Simulation summary

orthorhombic Tl3VO4 (space group Imm2, no. 44)
functional: PBEsol
average volume per atom: 19.1 Å³/atom

hexagonal ScCo5 (space group P6/mmm, no. 191)
functional: PBE
max. atomic moment: 1.61 μ_B
magnetization: 1.06 T
absolute DOS spin polarization at E_F: 78 %
magnetic energy difference ΔE = E_other − E_FM (lowest-energy other order): 74 meV per magnetic atom

orthorhombic LaMoO3 (space group Pnma, no. 62)
functional: r2SCAN
ΔE_f: -2.81 eV/atom

chalcopyrite LiInS2 (space group I-42d, no. 122)
functional: PBE
average volume per atom: 23.4 Å³/atom
expt.: LiInS2 (Pna21): volume = 22.43 Å³/atom (diffraction)

monoclinic AgCuCl4 (space group P2/c, no. 13)
functional: r²SCAN+D4
average volume per atom: 22.9 Å³/atom

cubic Tl3SbTe4 (space group I-43m, no. 217)
functional: r²SCAN+rVV10
bulk modulus K: 20 GPa

demicheleite-(Br) (BiSBr)
functional: r²SCAN+D3
mass per unit volume: 6.47 g/cm3
E_compound − E_competing phases: -36 meV atom⁻¹
expt.: density = 6.83 g/cm³ (298 K, X-ray)

tetragonal ThSbSe (space group P4/nmm, no. 129)
functional: r2SCAN
mass per unit volume: 8.90 g/cm3
cohesive energy of the solid: 5.12 eV/atom
DOS at E_F: 0.44 per eV per atom

TaCoP (space group Pnma)
functional: PBE
mass per unit volume: 11.78 g/cm3
E_compound − E_competing phases: -71 meV atom⁻¹
cohesive energy of the solid: 6.38 eV/atom
DOS at E_F: 0.73 per eV per atom

hexagonal Cs2K2PdPt (space group P-6m2, no. 187)
functional: r2SCAN
average volume per atom: 35.4 Å³/atom

WOCl2 (space group C2/m), no spin
functional: r²SCAN+rVV10
average volume per atom: 18.9 Å³/atom

cubic Fe7Ge (space group Im-3m, no. 229)
functional: r2SCAN
computed E_g: 0.00 eV

orthorhombic Cr3AlB2 (space group Pmm2, no. 25)
functional: r2SCAN
ΔE_f: -0.33 eV/atom

RbOsO4 (space group I41/a)
functional: r2SCAN
mass per unit volume: 4.98 g/cm3
cohesive energy of the solid: 4.77 eV/atom

trigonal Hf2SnS6 (space group P-3m1, no. 164)
functional: r²SCAN+rVV10
average volume per atom: 22.6 Å³/atom

orthorhombic YRhB4 (space group Cmmm, no. 65)
functional: r2SCAN
magnetization M: 0.00 μ_B/atom